DFT results

SevenNet-l3i5 (machine-learned potential) predicts that MoW₃ in No. 10 (ε_[100] = -0.75%, uniaxial) has an average volume per atom of 16.1 A^3/atom.
SevenNet-l3i5 (machine-learned potential) predicts that K3SbO3 in I-43m has an average volume per atom of 22.5 A^3/atom. When K3SbO3 (P213) is measured, the volume is 20.81 Å³/atom (293 K, diffraction).
DFT (PBE) predicts that HgAg₂Sr in No. 63 (ε_[001] = +1.2%, uniaxial) has an average volume per atom of 25.4 A^3/atom.
DFT (PBE) predicts that IrMgBa₂O₆ in No. 225 (under 20 GPa pressure) (remark: not the ground state) has an average volume per atom of 12.1 A^3/atom.
PET-OMAD-S (machine-learned potential) gives AlInAsSb in No. 25 (under 2 GPa pressure) an average volume per atom of 21.8 A^3/atom.
DFT (r2SCAN) predicts that TlSe-type InGaSe2 in I4/mcm (-1.5% biaxial strain in the (100) plane) has an average volume per atom of 25.6 A^3/atom.
DFT (PBE) predicts that LiInO in No. 93 (under 4 GPa pressure) has an average volume per atom of 16.1 A^3/atom.
WC gives Ga2AlN3 in P63mc an average volume per atom of 11.2 A^3/atom.
PET-OMAD-S+D3(BJ) (machine-learned potential) predicts that SiO2 in Fd-3m (+1% biaxial strain in the (110) plane) has an average volume per atom of 17.2 A^3/atom. Experimentally, unstrained SiO2 (Fd-3m) has a volume of 15.04 Å³/atom (diffraction).
GFN1-xTB (tight binding) gives Al₅GaP₆ in No. 8 ((100)-plane biaxial strain: +2%) an average volume per atom of 22.0 A^3/atom.
DFT (r2SCAN) predicts that Ge₂Si in No. 31 has an average volume per atom of 21.9 A^3/atom.
DFT (LDA) predicts that Al₄NiPt₂Co in No. 6 has an average volume per atom of 12.8 A^3/atom.
DFT (PBEsol) gives TlBPAs in No. 160 ((112̄0)-plane biaxial strain: -2%) an average volume per atom of 19.3 A^3/atom.
DFT (PBE) predicts that AgCNS in No. 186 has an average volume per atom of 23.7 A^3/atom. In experiments on AgCNS (C2/c), the volume is 17.71 Å³/atom (diffraction).
SevenNet-0 (machine-learned potential) predicts that Sr2HfFeO6 in Fm-3m (-1.6% biaxial strain in the (001) plane) has an average volume per atom of 12.9 A^3/atom.
DFT (LDA) predicts that Si₃As₄ in No. 215 has an average volume per atom of 20.7 A^3/atom.
DFT (PBEsol) gives CuAu-type BiLi (ε_[100] = +0.8%, uniaxial) (remark: doubtful: the k-mesh, or the interpolation on it, may be too coarse) an average volume per atom of 23.0 A^3/atom.
DFT (PBEsol) predicts that Cd3SnS2Te2 in P4/mmm has an average volume per atom of 24.6 A^3/atom.
optB88-vdW gives BiPb₁₁ in No. 25 (ε_[001] = -0.8%, uniaxial) an average volume per atom of 33.5 A^3/atom.
DFT (PBEsol) predicts that AcN in P63mc (-0.75% biaxial strain in the (0001) plane) has an average volume per atom of 24.2 A^3/atom.
SevenNet-l3i5 (machine-learned potential) predicts that HfCs₂S₃ in No. 11 (ε_[001] = -0.75%, uniaxial) has an average volume per atom of 30.3 A^3/atom.
DFT (r2SCAN) gives W5Mo2C7 in Cm an average volume per atom of 10.4 A^3/atom.
DFT (r2SCAN) predicts that Cd₂AsBr in No. 187 has an average volume per atom of 25.4 A^3/atom.
MACE-MPA-0 (machine-learned potential) predicts that Hf₂CaBaO₆ in No. 38 has an average volume per atom of 14.4 A^3/atom.
SevenNet-l3i5 (machine-learned potential) gives TaTiO₄ in No. 65 (under 5 GPa pressure) an average volume per atom of 11.2 A^3/atom.
LAK gives B2 YIr in Pm-3m an average volume per atom of 20.7 A^3/atom. In experiments on it, the volume is 19.65 Å³/atom (diffraction).
DFT (LDA) predicts that MgZnO2 in P-4m2 has an average volume per atom of 11.4 A^3/atom.
DFT (PBE) gives AlAgSeTe in No. 9 ((001)-plane biaxial strain: -2.4%) an average volume per atom of 27.8 A^3/atom.
DFT (r2SCAN) predicts that rock-salt lanthanum antimonide in No. 225 ((001)-plane biaxial strain: +0.5%) has an average volume per atom of 35.6 A^3/atom. In the lab, unstrained LaSb (Fm-3m) shows a volume of 34.17 Å³/atom (diffraction).
GFN1-xTB (tight binding) gives Si₅CGe₄ in No. 160 (ε_[0001] = +1%, uniaxial) an average volume per atom of 20.6 A^3/atom.
DFT (PBEsol) predicts that ZnHgCdSe₃ in No. 44 has an average volume per atom of 26.3 A^3/atom.
DFT (r2SCAN) predicts that SnGeC2 in Cm (-0.5% biaxial strain in the (001) plane) has an average volume per atom of 13.8 A^3/atom.